When GeF4 (I-43m) at ambient pressure is measured, the volume is 16.50 Å³/atom (diffraction). rev-vdW-DF2 gives GeF4 [I-43m] (at 1 GPa) (remark: doubtful: two programs disagree under rev-vdW-DF2) a volume per atom of 15 Å³ per atom. PET-OMAD-S (machine-learned potential) predicts that rhombohedral In$_2$Al$_2$PSb$_3$ [R3m] has a volume per atom of 29 Å³ per atom. r2SCAN predicts that tetragonal SrPd$_2$GeP [I4mm] has a volume per atom of 19 Å³ per atom. PET-OMAD-S (machine-learned potential) gives Ru5RhPt2 [P3m1] a volume per atom of 14 Å³ per atom. r2SCAN predicts that tetragonal Mn$_2$Pd$_5$Cu [I4/mmm] has a volume per atom of 15 Å³ per atom. As measured, unstrained Co (P63/mmc) has a volume of 11.08 Å³/atom (diffraction). MACE-MPA-0 (machine-learned potential) predicts that hcp Co [P63/mmc] (-0.8% uniaxial strain along [1-100]) has a volume per atom of 11 Å³ per atom. r2SCAN predicts that tetragonal LiAgScAlS$_4$ [I$\bar{4}$] has a volume per atom of 22 Å³ per atom. Measurements on Sr3Sn2O7 (Cmcm) find a volume of 14.12 Å³/atom (diffraction). r2SCAN predicts that orthorhombic Sr$_3$Sn$_2$O$_7$ [Cmcm] has a volume per atom of 14 Å³ per atom.